Simulation summary

crystal, space group, case, method, remark, result, measured
tetradymite-type Bi2Te2Se, R-3m, +3% uniaxial strain along [11-20], HSE06+D3, -, calculated Eg^dir 0.478 eV; energy relative to the unstrained structure 5.667 meV atom⁻¹; uniaxial normal stress (compression negative) 1.720 GPa, "unstrained Bi2Te2Se (kawazulite, rhombohedral tetradymite-type, R-3m): band gap 0.3 eV (single crystal, 295 K, infrared reflectance with Kramers-Kronig analysis)"
FeVP2O8F2, P-1, -, HSE06, -, total magnetic moment per atom 0.36 μB/atom, -
RbAg₃Cl₆, Cmmm, -, r²SCAN, -, a 9.301 angstrom; lattice constant b 13.79 angstrom; lattice parameter c 4.102 angstrom; theoretical density 3.923 g/cc; mean NN distance 2.541 angstrom, -
Sc₃Ag₃ReSe₈, R-3m, -, PET-OMat-S (machine-learned potential), -, mean atomic volume 23.3 A^3/atom, -
Nb₈Cd, I4/mmm, -, r2SCAN+D3(BJ)-ATM, -, mean atomic volume 18.1 A^3/atom, -
SrCdS₂O₈, R-3, fixed SrMgS₂O₈ cell, r2SCAN+rVV10, -, average electron effective mass 0.59 m_0, -
EuPt₄Ag, F-43m, -, PBEsol+SOC, not the ground state, total magnetic moment per atom 1.09 μB/atom, -
spinel silicon nitride, -, "+3% equibiaxial strain in (111), other strain components zero", PBEsol, -, median energy of optical excitations 9.294 eV; energy relative to the unstrained structure 35.75 meV atom⁻¹; mean in-plane stress σ∥ (positive = tensile) 21.77 GPa, -
VW4Ge3, I4/mcm, +1.5% biaxial strain in the (001) plane, r²SCAN, "doubtful: the average over energy may be far from the value at the Fermi level itself, and can even change the other way", D(E) averaged from about 0.4 eV below to about 0.4 eV above EF 0.497 states/eV per atom, -
LiAg₂InCl₆, R3, -, r²SCAN, -, formation energy from the elements -1.20 eV per atom, -
RhCoRu2Ni2, Cm, at 8 GPa, r²SCAN, -, total magnetic moment per atom 0.73 μB/atom, -
nickel digermanide, Cmce, biaxially strained by -1% in the (010) plane, MACE-MPA-0 (machine-learned potential), -, energy relative to the unstrained structure 1.849 meV atom⁻¹; mean in-plane stress σ∥ (positive = tensile) -1.958 GPa, -
SrCa2In2As4, P-1, C2/m order, HSE06, -, calculated energy gap 0.92 eV, -
La2Pd4Pt2Al, C2/m, -, PBEsol, -, formation energy from the elements -0.89 eV per atom, -
CuHg₂InS₄, Cm, -, r²SCAN, -, formation energy from the elements -0.40 eV per atom, -
LaPd2GeSb, P4/nmm, -, MACE-MPA-0 (machine-learned potential), -, arithmetic mean of the Voigt and Reuss shear moduli 30.21 GPa; E_Hill 81.74 GPa; elastic stiffness coefficient c11 132.4 GPa; elastic stiffness coefficient c12 59.16 GPa; elastic stiffness coefficient c13 78.81 GPa; elastic stiffness coefficient c33 140.2 GPa, -
Ca₃ScAu₄, P4/mmm, "-4.5% equibiaxial strain in (001), other strain components zero", PBEsol, -, D(E) averaged from about 0.2 eV below to about 0.2 eV above EF 0.629 states/eV per atom; mean in-plane stress σ∥ (positive = tensile) -8.340 GPa, -
LaAuO₃, Ama2, -, optB88-vdW, -, harmonic mean of the directional hole effective masses 1.753 m_0, -
COSe, R3m, at 2 GPa, HSE06+BSE, -, binding energy of the lowest zero-momentum exciton 2.500 eV; excitation energy of the lowest-lying bright excitonic state 4.220 eV, -
TlZnI₃, C2/m, -, evGW0@r2SCAN, -, strong-absorption onset (α = 10 μm⁻¹) 5.115 eV; reflectance at 589 nm 12.87 %; RI at 589 nm 2.119; k (589 nm) 0.000; RI at 193 nm 3.042; k (193 nm) 1.508, -
TiCuAl2, P4/mmm, -, LDA, doubtful: it includes the strain energy of another functional's geometry, formation energy from the elements -0.35 eV per atom, -
ordered Ba₀.₅Ca₂.₅IrO₆, P1, -, HSE06, -, calculated energy gap 1.87 eV, -
Ti₆Al₂O, P-3m1, -, HSE12s, -, calculated energy gap 0.00 eV, -
SnPdTe₃Se, P3m1, biaxially strained by +1.5% in the (0001) plane, r²SCAN, -, mean atomic volume 27.2 A^3/atom, -
ZrNi5, C2/m, -, r²SCAN, -, D(E) averaged from about 0.2 eV below to about 0.2 eV above EF 0.988 states/eV per atom, -
TiCo₂As₂, P-3m1, uniaxially strained by +1% along [1-100], MACE-MPA-0 (machine-learned potential), -, mean atomic volume 15.0 A^3/atom, -
Pt8Al, I4/mmm, -, r²SCAN, -, a 8.323 angstrom; lattice parameter c 3.914 angstrom; theoretical density 19.45 g/cc; mean NN distance 2.721 angstrom; shortest Pt nearest-neighbour distance 2.703 angstrom; longest center-to-vertex distance in the Pt coordination polyhedron 2.851 angstrom, -
MgBePbGeAs₄, C2, -, r²SCAN, -, mean atomic volume 24.1 A^3/atom, -
LaNiSn₂, Cmcm, biaxially strained by +1.6% in the (001) plane, r²SCAN, -, mean atomic volume 24.0 A^3/atom, -
ordered Ba₁.₅Sr₀.₅GeO₃, P-3m1, biaxially strained by +2% in the (10-10) plane, PBEsol, doubtful, average electron effective mass 0.97 m_0, -
Pb3O4, P42/mbc, -3.6% uniaxial strain along [110], r²SCAN, -, average transverse strain 0.791 %, -
AgIn₃P₂Te₂, P-4m2, -, PBEsol+D3(BJ), -, formation energy from the elements -0.11 eV per atom, -